wurtzite MgSe, Te on the Se site (TeSe), substitution level 1/18 | PBEsol | ΔE_sub: 0.91 eV
Ca3CuN2O (P4/mmm), (110) surface, 4.9 Å film | r2SCAN | surface energy γ: 0.75 J m-2
Ta2W4PS9Se2 (P1), middle pair | rVV10 | density of states within about 0.4 eV of the Fermi energy: 0.445 states/eV per atom | binding energy Eb of the defect pair (negative for attraction): 0.003 eV
γ-CsPbI3 (No. 62) | r2SCAN | mean atomic volume: 46.6 Å³ per atom [experiment: volume = 47.46 Å³/atom (295 K, diffraction)]
Ba2ZnNAs(010) slab (No. 11), 6.2 Å slab | BEEF-vdW | theoretical bandgap: 0.19 eV
K2CdSnS4(001) slab (No. 121), 13.4 Å slab | HSE06 | avg. NN distance rNN: 2.596 angstrom | separation of the film's two opposite outermost atomic planes: 13.12 angstrom | shortest interatomic contact: 2.359 angstrom
Fe2PdAl2B2 (No. 65) | PBEsol | mean atomic volume: 10.4 Å³ per atom
Ga2SeS, neutral Se-on-Ga antisite (next to 1 Ga, 1 S and 2 Se) in a sheet, 32-atom cell | HSE06 (remark: doubtful) | valence band maximum below the vacuum level: 5.92 eV
CuAlSnSe4 (No. 82), Ge on the Sn site (GeSn), substitution level 1/5 | GAM | theoretical widest DOS gap near the Fermi level EF: 0.859 eV | theoretical occupied-unoccupied gap: 0.859 eV [experiment: undoped CuAlSnSe4 (tetragonal): band gap = 1.9 eV]
Ag3AsSe4 (No. 215), neutral Ag-on-Se antisite defect (AgSe), calculated in a cell of 32 atoms | r2SCAN | density of states within about 0.4 eV of the Fermi energy: 0.301 states/eV per atom
Ti3NbZn8 (No. 156), Al on the Zn site (AlZn) (site 1 of 4), substitution level 1/24 | PBEsol+DMFT | max. long-lived d moment (PM state): 0.784 Bohr magnetons | maximum instantaneous local moment of a d shell: 1.854 Bohr magnetons
LaBiO2Te (I4mm), (100) surface, 4.0 Å film | r2SCAN | valence band maximum below the vacuum level: 4.61 eV
NbAu2 (No. 191) | LDA | density of states within about 0.2 eV of the Fermi energy: 0.326 states/eV per atom | avg. Fermi velocity vF: 5.942 10⁵ m/s
Sr3Pd3Si (No. 2) | vdW-DF3-opt1 | density of states within about 0.4 eV of the Fermi energy: 0.473 states/eV per atom
CsAgTeS3 (No. 14), Mg on the Ag site (MgAg), substitution level 1/4 | LDA | theoretical occupied-unoccupied gap: 0.000 eV
Rh7In3 (C2/m) | r²SCAN+D3(BJ)+SOC (remark: doubtful: it includes the strain energy of another functional's geometry) | formation enthalpy: -0.23 eV per atom
Sr3InCrO6 (R-3c), Tl substituting for In, 1 in 4 | TM (remark: not the ground state) | net μ_spin per cell: 12 Bohr magnetons | max. atomic spin moment ms: 2.724 Bohr magnetons
ceria (CeO2), (111) surface, 9.3 Å slab | optB88-vdW | electron affinity χ: 5.28 eV [experiment: CeO2 (Fm-3m): electron affinity = 4 eV (from conduction band minimum versus vacuum)]
Ca3Zn2Ga9 (No. 12), Ba on the Ca site (BaCa) (12-fold site), substitution level 1/6 | r²SCAN+SOC (remark: doubtful: it includes the strain energy of another functional's geometry) | ΔE_sub: 0.40 eV
wolframite-type ScTaO4, Sn on the Sc site (SnSc), substitution level 1/4 | PET-OMat-S+D3(BJ) (machine-learned potential) | ΔE_sub: 6.00 eV
Cs2CaCdI6, thin film exposing the (10-10) face, ~7 Å thick | rev-vdW-DF2 | valence band maximum below the vacuum level: 5.53 eV
La2Y2Ge2O (I4/mmm) | r2SCAN | mean atomic volume: 24.4 Å³ per atom
VCr2AlB4 (No. 47) | TM | density of states within about 0.4 eV of the Fermi energy: 0.385 states/eV per atom
hexagonal elpasolite Cs2NaGaF6, Hg on the Na site (HgNa), substitution level 1/4 | r²SCAN+D4 | net μ_spin per cell: 1 Bohr magnetons | max. atomic spin moment ms: 0.351 Bohr magnetons
CaRh2GaGe (No. 107) | r2SCAN | formation enthalpy: -0.83 eV per atom
MgPbSSe (P-6m2), (11-20) surface, 8.0 Å film | r2SCAN | valence band maximum below the vacuum level: 5.41 eV
Zr2PdGe2 (No. 12), Si on the Ge site (SiGe) (next to 1 Ge, 3 Pd and 5 Zr), substitution level 1/12 | r2SCAN | a-axis length: 10.40 angstrom | lattice constant b: 4.015 angstrom | lattice parameter c: 9.693 angstrom | average distance from the impurity site to the 9 nearest atoms: 2.678 angstrom | volume change per atom: -0.475 %
Y8C4Bi (No. 12), neutral vacancy on the C sublattice (VC) (site 1 of 2), 26-atom supercell, referenced to the pure elements | HSE06 (remark: doubtful: it includes the strain energy of another functional's geometry) | E_form: 1.18 eV
MoIr(110) slab (No. 123), 7.7 Å slab | r2SCAN | surface energy γ: 3.36 J m-2
FeCoNi8 (P4/m) | PBEsol+SOC | density of states within about 0.4 eV of the Fermi energy: 1.255 states/eV per atom | max. atomic spin moment ms: 2.727 Bohr magnetons | magnitude of the largest atomic orbital magnetic moment: 0.074 Bohr magnetons
SrMg2In6(100) slab (No. 71), 6.7 Å slab | WC (remark: doubtful: the cells may differ in a second way, such as a distortion that only some of them made, so their differences needn't come from the stated change) | work function Φ: 3.24 eV
VFe4Al3 (No. 123) | PBEsol | density of states within about 0.4 eV of the Fermi energy: 0.823 states/eV per atom | spin polarisation of the electronic states near the Fermi level: -42.28 % | max. atomic spin moment ms: 0.729 Bohr magnetons